First-principles data

Crystal	Symmetry	Case	experimental value	Method	Remark	Result
cubic indium phosphide	No. 216	uniaxial strain ∥ [111]: +1%	unstrained InP (zincblende, F-43m): electron mass = 0.077 m_e (300 K)	PBE+D3(BJ)	-	average electron effective mass 0.04 m_e
SnPbSSe	No. 25	+1.5% [010]/[100] shear strain	-	GGA-PBEsol	-	lowest zone-centre optic mode frequency (negative when imaginary) 33.71 cm^-1
BiSb3Se3Te3	No. 160	at a pressure of 3 GPa	-	r²SCAN+D3(BJ)	-	a 4.116 angstrom; c 57.70 angstrom; density 7.026 g/cm³; avg. NN distance r_NN 2.926 angstrom; shortest Se–neighbor distance in the first coordination shell 2.796 angstrom; maximum distance from Se to its first-shell neighbors 3.040 angstrom
Ba4As3	No. 220	-	-	GGA-PBE	-	electronic density of states near the Fermi level (within about 0.4 eV) 0.652 states/eV per atom
GaGe2SbSe5	No. 156	-	-	r²SCAN	doubtful: it includes the strain energy of another functional's geometry	formation energy from the elements -0.27 eV/atom
AlIn3PAs3	No. 160	(0001) biaxial strain, ε = +0.75%	-	DFT-LDA	-	strain energy E_s 1.179 meV per atom; average in-plane normal stress (+ tensile, − compressive) 1.002 GPa
AlNbTiC	No. 187	-	-	optB88-vdW	-	electronic density of states near the Fermi level (within about 0.2 eV) 0.349 states/eV per atom
ZrMgLi2O4	No. 119	-	-	GGA-PBEsol	-	lowest zone-centre optic mode frequency (negative when imaginary) -64.85 cm^-1; average electronic part of the relative permittivity 4.038; long-wavelength index of refraction (isotropic average) 2.010; Δn (n_e − n_o) 0.029
Mn2VSi2P10	No. 15	-	-	GGA-PBE	-	mean atomic volume 14.8 Å3/atom
Al2InAs3	No. 119	-	-	GGA-PBEsol	-	computed minimum direct band gap 0.986 eV
α-cesium chloride	No. 221	(001) plane strained biaxially by +1.5%, remaining dimensions unchanged	-	GGA-PBE	-	strain energy E_s 1.535 meV per atom; average in-plane normal stress (+ tensile, − compressive) 0.534 GPa
YLa3O6	No. 6	(001) plane strained biaxially by -1.5%, remaining dimensions unchanged	-	r²SCAN	-	avg. NN distance r_NN 2.332 angstrom; shortest Y–neighbor distance in the first coordination shell 2.227 angstrom; maximum distance from Y to its first-shell neighbors 2.241 angstrom
Ag10LaNa	No. 191	-	-	GGA-PBE	-	electronic density of states near the Fermi level (within about 0.4 eV) 0.406 states/eV per atom
NiSn	Pm-3m	-	-	SevenNet-l3i5 (machine-learned potential)	-	elastic stiffness c11 93.41 GPa; elastic stiffness c12 83.73 GPa; elastic stiffness c44 -5.10 GPa
PdAuSn8	C222	-	-	GGA-PBEsol	-	maximum distance from Pd to its first-shell neighbors 2.794 angstrom
CuScS2	No. 156	at a pressure of 1.5 GPa	-	GGA-PBE	-	total (electronic + ionic) dielectric constant 20.1
TiZrNb2O8	No. 25	-	-	GGA-PBEsol	-	computed bandgap energy 0.00 eV
BaS2 (barium disulfide)	No. 15	+4.5% [100]/[010] shear strain	BaS2 (C2/c): highest zone-centre phonon = 474 cm⁻¹ (nanostructure, Raman)	GGA-PBE	without LO-TO splitting	highest-frequency Γ mode without LO–TO splitting 455 cm^-1
Zn6SeSTe4	No. 143	-	-	Stillinger-Weber (force field)	-	mean atomic volume 25.9 Å3/atom
Ni2PtFe	No. 51	uniaxial strain ∥ [100]: +1.2%	-	GGA-PBEsol	-	a 5.298 angstrom; unit cell dimension b 3.519 angstrom; c 5.157 angstrom; density 12.72 g/cm³; avg. NN distance r_NN 2.463 angstrom; shortest Fe–neighbor distance in the first coordination shell 2.388 angstrom
zinc-blende GaP	F-43m	-	formation enthalpy = -101 kJ/mol	GGA-PBE	-	formation energy from the elements -0.41 eV/atom
Fe6CuSn4	R-3m	at 10 GPa	-	GGA-PBEsol	-	a 5.173 angstrom; c 19.93 angstrom; density 9.420 g/cm³; avg. NN distance r_NN 2.471 angstrom; shortest Fe–neighbor distance in the first coordination shell 2.431 angstrom; maximum distance from Fe to its first-shell neighbors 2.742 angstrom
fcc nickel	-	-	ordered moment = 0.62 μB (for Ni, neutron scattering)	GGA-PBE	-	electronic density of states near the Fermi level (within about 0.2 eV) 1.614 states/eV per atom; average Fermi velocity 2.938 10⁵ m/s; spin polarization around the Fermi energy -79.13 %; largest atomic spin magnetic moment 0.630 μB
wurtzite magnesium oxide	No. 186	uniaxial ε_[0001] = +2.4%, ε_⊥ = 0	-	GGA-PBEsol	-	lowest zone-centre optic mode frequency (negative when imaginary) 182.2 cm^-1